Simulation summary

Q: What does r2SCAN meta-GGA give for KNa3Mn4F12 in Pm?
A: The maximum local spin moment is 4.600 μ_B.

Q: What does PBE+U give for Mg4Fe2O7 in Cmce?
A: The maximum local spin moment is 4.180 μ_B.

Task: estimate the SCAN result for TiVO3 in R3c.
Answer: maximum local spin moment 2.079 μ_B

Q: What does DFT (PBE) give for HfTi2VO8 in Pmmm (+3.6% shear strain between [010] and [001])?
A: The maximum local spin moment is 0.829 μ_B, the elastic strain energy is 1.985 meV/atom and the shear stress is 1.605 GPa.

Q: What does HSEsol give for NiBr2 in P-3m1?
A: The maximum local spin moment is 1.570 μ_B.
In experiments on NiBr2 (R-3m), the ordered moment is 2 μB (for Ni).

Task: estimate the r2SCAN+rVV10 result for Bi2CrIrO6 in P4mm.
Answer: maximum local spin moment 2.759 μ_B

Task: estimate the DFT (PBE) result for LiMnO2 in P2/c.
Answer: maximum local spin moment 3.444 μ_B
When LiMnO2 (Pmmn) is measured, the ordered moment is 3.69 μB (for Mn, 11 K, neutron powder diffraction).

Task: estimate the PBE+U result for KEuHfNbO6 in F-43m.
Answer: maximum local spin moment 6.729 μ_B

Task: estimate the r2SCAN meta-GGA result for CaMnAsBi in I-4m2 (on the lattice of BaMnAsBi).
Answer: maximum local spin moment 4.113 μ_B

Q: What does DFT (PBEsol) give for Hf2MoTiO8 in P-42m (remark: doubtful)?
A: The maximum local spin moment is 1.541 μ_B.

Task: estimate the PBE+U result for LiFeSnO4 in I-4m2.
Answer: maximum local spin moment 4.094 μ_B

Q: What does DFT (PBE) give for CrPtO2 in C2/m?
A: The maximum local spin moment is 2.595 μ_B.

Task: estimate the HSE06 hybrid DFT result for MnS in P6_3/mmc (at 20 GPa).
Answer: maximum local spin moment 3.631 μ_B
When MnS (Fm-3m) at ambient pressure is measured, the ordered moment is 4.54 μB (powder, for Mn, 4.2 K, neutron diffraction).

Task: estimate the PBE+U result for KNaCrO3 in C2/c.
Answer: maximum local spin moment 2.110 μ_B

Task: estimate the DFT (PBEsol) result for CeRhCd2In3 in P-4m2.
Answer: maximum local spin moment 0.506 μ_B

Task: estimate the DFT (PBE) result for Rb3CrF6 in I4/mmm.
Answer: maximum local spin moment 2.703 μ_B

Task: estimate the PBE+U result for KV2O5 in Pmmn.
Answer: maximum local spin moment 0.650 μ_B

Task: estimate the DFT (PBE) result for a sheet of HfMoS4 (remark: doubtful).
Answer: maximum local spin moment 0.152 μ_B

Q: What does DFT (PBEsol) give for Tl3CeF6 in Fm-3m (at 2 GPa)?
A: The maximum local spin moment is 0.636 μ_B.

Task: estimate the DFT (PBEsol) result for a sheet of VTe2.
Answer: maximum local spin moment 0.922 μ_B

Task: estimate the PBE+U result for Mn2Ge2O7 in C2/m.
Answer: maximum local spin moment 3.920 μ_B

Q: What does PBE+U give for Li2Ni2TeO6 in C2/m?
A: The maximum local spin moment is 1.770 μ_B.

Task: estimate the PBE+U result for a sheet of VBr3.
Answer: maximum local spin moment 2.131 μ_B

Q: What does PBE+U give for Cu2CrF6 in P4_2/mnm?
A: The maximum local spin moment is 2.960 μ_B.

Task: estimate the PBE+U result for CsMgFeF6 in Imma.
Answer: maximum local spin moment 4.430 μ_B

Q: What does PBE+U give for Eu3Cu3Bi4 in I-43d?
A: The maximum local spin moment is 6.730 μ_B.

Q: What does DFT (PBEsol) give for CrZrO3 in Pnma (remark: not the ground state)?
A: The maximum local spin moment is 3.506 μ_B.

Q: What does vdW-DF-cx give for LiCr3O8 in Pnnm (remark: not the ground state)?
A: The maximum local spin moment is 2.555 μ_B.

Task: estimate the B3LYP result for CuFeC2O6 in R-3 (-1.5% biaxial strain in the (0001) plane).
Answer: maximum local spin moment 3.941 μ_B

Task: estimate the PBE+U result for CoNi3Ge2O8 in Pmc2_1.
Answer: maximum local spin moment 2.730 μ_B

Task: estimate the WC result for a sheet of MnPS3 (remark: not the ground state).
Answer: maximum local spin moment 4.039 μ_B

Q: What does r2SCAN meta-GGA give for Bi2MnAlO6 in Amm2?
A: The maximum local spin moment is 3.740 μ_B.